Calculations on L12 LuPd₃ with SevenNet-0 (machine-learned potential) (remark: without LO-TO splitting) yield a top zone-centre optical mode of 150 1/cm. With DFT-PBEsol, we obtain for NbAl₂ [#139] (at 9 GPa) (remark: without LO-TO splitting) a top zone-centre optical mode of 364 1/cm. Calculations on MgPd [#221] (constrained to the MgAg lattice) with CHGNet 0.3.0 (machine-learned potential) (remark: without LO-TO splitting) yield a top zone-centre optical mode of 125 1/cm. Calculations on TaNbO₅ [#107] with PET-MAD-S 1.6 (machine-learned potential) (remark: without LO-TO splitting) yield a top zone-centre optical mode of 1035 1/cm. With DFT-PBE, we obtain for antifluorite magnesium plumbide ((001) biaxial strain, ε = -1.5%) (remark: without LO-TO splitting) a top zone-centre optical mode of 204 1/cm. Calculations on KBiZr₂O₆ [#123] with MACE-MPA-0 (machine-learned potential) (remark: without LO-TO splitting) yield a top zone-centre optical mode of 770 1/cm. With PET-OMat-S (machine-learned potential), we obtain for CoRu3Si8 [R-3m] (remark: without LO-TO splitting) a top zone-centre optical mode of 337 1/cm. As measured, unstrained GaSe0.5S0.5 (alloy, layered hexagonal, P63/mmc) has a highest zone-centre phonon of 340 cm⁻¹ (Raman spectroscopy). Calculations on ordered GaSe₀.₅S₀.₅ [#187] (-1.5% (0001) biaxial strain, out-of-plane dimension fixed) with PET-OMat-S+D3(BJ) (machine-learned potential) (remark: without LO-TO splitting) yield a top zone-centre optical mode of 349 1/cm. Calculations on Ta₂VN₃ [#189] with MACE-MPA-0 (machine-learned potential) (remark: without LO-TO splitting) yield a top zone-centre optical mode of 601 1/cm. Calculations on ordered Ba₀.₅Sr₀.₅Al₄ [#65] with SevenNet-0 (machine-learned potential) (remark: without LO-TO splitting) yield a top zone-centre optical mode of 295 1/cm. With DFT-PBE, we obtain for δ-tungsten mononitride (at 4 GPa) (remark: without LO-TO splitting) a top zone-centre optical mode of 466 1/cm. With PET-OMAD-S (machine-learned potential), we obtain for YRh3C [Pm-3m] (+1.5% uniaxial strain along [111]) (remark: without LO-TO splitting) a top zone-centre optical mode of 365 1/cm. With DFT-PBEsol, we obtain for ordered InP₀.₂₅As₀.₇₅ [#38] (remark: without LO-TO splitting) a top zone-centre optical mode of 294 1/cm. Calculations on Fe4Co2PtNi [Amm2] with PET-OMat-S (machine-learned potential) (remark: without LO-TO splitting) yield a top zone-centre optical mode of 272 1/cm. Calculations on NiAs-type niobium monosulfide [#194] (+3% (0001) biaxial strain, out-of-plane dimension fixed) with DFT (r2SCAN) (remark: without LO-TO splitting) yield a top zone-centre optical mode of 342 1/cm. Calculations on ordered Cd₀.₂₅Hg₀.₂₅Zn₀.₅Se [#156] with Stillinger-Weber (force field) (remark: without LO-TO splitting) yield a top zone-centre optical mode of 321 1/cm.